DFT results

TiPt2Al in P4mm, #99; PET-OMAD-S (machine-learned potential) (remark: without LO-TO splitting); maximum zone-center phonon frequency (no LO-TO splitting): 308 cm⁻¹
W2MoN3 in P-6m2, #187; PBEsol; C33: 724.8 GPa; C44: 105.2 GPa; Drude ħω_p (rms average over x, y and z): 7.107 eV; ħω_p,ab: 7.122 eV; free-carrier plasma energy in the c direction: 7.077 eV; ρ × λ (directional average): 6.145 10⁻¹⁶ Ω m²
BN in F-43m, #216, ε_biax = +1% in the (111) plane; non-SCC DFTB (tight binding); average electron effective mass: 0.53 mₑ
IrCu in P4/mmm, #123; PBEsol; bulk resistivity at room temperature: 14.6 uOhm cm
Mg2Si in Fm-3m, #225, under uniaxial strain of -1.5% in the [110] direction; PBEsol on HSE06 bands + SOC; electron mobility (directional average, 300 K): 528.2 cm²/Vs; μ_n (∥ stress, 300 K): 439.3 cm²/Vs; average electron mobility perpendicular to the stress at 300 K: 572.7 cm²/Vs; Tr(μ_h)/3 at T = 300 K: 242.0 cm²/Vs; longitudinal hole mobility μ_h (along the stress, T = 300 K): 485.7 cm²/Vs; vs measured: unstrained Mg2Si (Fm-3m): electron mobility 400 cm²/(V s) (298 K); unstrained Mg2Si (antifluorite, Fm-3m): hole mobility 70 cm²/(V s) (298 K)
HgAl2S4 in I-4; PET-OMAD-S (machine-learned potential); G_H: 22.62 GPa; Hill Young's modulus E_H: 57.12 GPa; C11: 59.32 GPa; C12: 28.18 GPa; C13: 32.13 GPa; C33: 57.63 GPa
TiAgGa2 in P3m1; MACE-MPA-0 (machine-learned potential) (remark: without LO-TO splitting); maximum zone-center phonon frequency (no LO-TO splitting): 218 cm⁻¹
AuCuSn2 in P-3m1; revPBE; C13: 47.71 GPa; C33: 127.7 GPa; C44: 35.29 GPa; Poisson's ratio (Hill): 0.353; longitudinal wave velocity of the polycrystalline aggregate: 3.271 km s⁻¹; isotropic aggregate V_S: 1.558 km s⁻¹
B3N2P in I-4m2; PBE; C33: 557.8 GPa; C44: 285.5 GPa; Poisson's ratio (Hill): 0.141; theoretical Vickers hardness (H_v, empirical model): 37.60 GPa; longitudinal wave velocity of the polycrystalline aggregate: 13.48 km s⁻¹; isotropic aggregate V_S: 8.719 km s⁻¹
TiTaGe2 in P4/mmm, #123; PBEsol (remark: without LO-TO splitting); maximum zone-center phonon frequency (no LO-TO splitting): 291 cm⁻¹
B2NAs in P-4m2, #115, under uniaxial strain of -1.5% in the [110] direction; revPBE; ΔE vs. the undeformed cell: 2.231 meV atom⁻¹; tension-positive uniaxial stress: -4.908 GPa
beta-cristobalite SiO2 in I-42d, #122, pressurized to 8 GPa; r2SCAN; average volume per atom: 11.7 Å³ per atom; vs measured: SiO2 (P3221) at ambient pressure: volume 12.56 Å³/atom (diffraction)
SiC in P-6m2, #187; PBEsol; ρ: 3.722 g/cm3; ⟨d_NN⟩: 2.080 angstrom; unit-cell parameter a: 2.844 angstrom; c-axis lattice parameter: 2.554 angstrom; minimum nearest-neighbour distance for Si: 2.080 angstrom; vs measured: SiC (4H, P63mc): density 3.2 g/cm³
MgO; HSE06; computed band gap E_g: 6.43 eV; vs measured: band gap 7.8 eV (direct)
LaRhSi3 in I4mm, #107; r2SCAN; average volume per atom: 18.0 Å³ per atom
AlN, ε_biax = -2% in the (0001) plane; r2SCAN+rVV10; average electron effective mass: 0.32 mₑ
ScMg in Pm-3m, #221, at the lattice parameters of ScAg; PBEsol; C44: 69.97 GPa; Drude ħω_p (rms average over x, y and z): 4.409 eV; ρ × λ (directional average): 9.191 10⁻¹⁶ Ω m²; Poisson's ratio (Hill): 0.314
Mo2RhAl5 in P4/mmm, #123; PET-OMat-S (machine-learned potential); ΔE_f: -0.25 eV/atom
diamond (C), pressurized to 12 GPa; PBEsol; Poisson's ratio (Hill): 0.094; longitudinal wave velocity of the polycrystalline aggregate: 18.36 km s⁻¹; isotropic aggregate V_S: 12.29 km s⁻¹; elastic-constant Debye temperature T_D: 2268 K; vs measured: C (cubic, Fd-3m) at ambient pressure: transverse speed of sound 12.31 km/s (298 K, quasi-isotropic); C (diamond, Fd-3m) at ambient pressure: Poisson's ratio 0.069 (polycrystal, CVD), longitudinal speed of sound 18500 m/s, Debye temperature 1860 K (approximate value)
YRu2Si2 in Fmmm, #69; PBEsol; average volume per atom: 16.3 Å³ per atom
TaZrC2 in P4/mmm, #123; PBEsol; bulk resistivity at room temperature: 16.8 uOhm cm
Pt2Si in I4/mmm, #139, ε_biax = +1% in the (001) plane; LDA; density of states within about 0.2 eV of the Fermi energy: 0.281 states/eV per atom; mean Fermi speed: 9.333 10⁵ m/s; ΔE vs. the undeformed cell: 3.185 meV atom⁻¹; average in-plane normal stress (+ tensile, − compressive): 3.357 GPa
cubic LaH3; PBEsol; average volume per atom: 10.4 Å³ per atom
Rb in Im-3m; PBEsol; average volume per atom: 86.5 Å³ per atom; vs measured: volume 88.56 Å³/atom (90 K, diffraction)
cubic Li3Bi; GW (G0W0 from PBE); computed direct band gap: 1.782 eV
LiAuSn in P63/mmc, #194; PBEsol; average volume per atom: 18.9 Å³ per atom; vs measured: volume 19.01 Å³/atom (diffraction)
D022-TiGa3; PBEsol; bulk resistivity at room temperature: 11.7 uOhm cm
γ-TiAl in P4/mmm, #123; PBE; density of states within about 0.2 eV of the Fermi energy: 0.895 states/eV per atom; mean Fermi speed: 3.704 10⁵ m/s; Drude ħω_p (rms average over x, y and z): 4.896 eV; ħω_p,ab: 5.059 eV; free-carrier plasma energy in the c direction: 4.551 eV; ρ × λ (directional average): 8.769 10⁻¹⁶ Ω m²
InAlN2 in P3m1, #156, ε_biax = +0.8% in the (0001) plane; PBEsol; computed direct band gap: 0.978 eV; vs measured: Al0.5In0.5N (alloy, wurtzite, P63mc): optical gap 2.56 eV (film, sputtered on sapphire, degenerate n-type 10^20-10^21 cm-3, Burstein-Moss shifted)
In2AlPAs2 in I-4m2, #119; LDA; average electron effective mass: 0.04 mₑ
K4H3Cl in Pm-3m; PBEsol; bulk modulus B: 17 GPa
GaAlO3 in R3m, #160, ε_biax = +1% in the (0001) plane; PBE+D3(BJ); unit-cell parameter a: 3.049 angstrom; c-axis lattice parameter: 19.21 angstrom; ρ: 4.659 g/cm3; ⟨d_NN⟩: 1.868 angstrom; shortest Ga–neighbor distance in the first coordination shell: 1.835 angstrom; longest Ga–neighbour distance in the first coordination sphere: 1.855 angstrom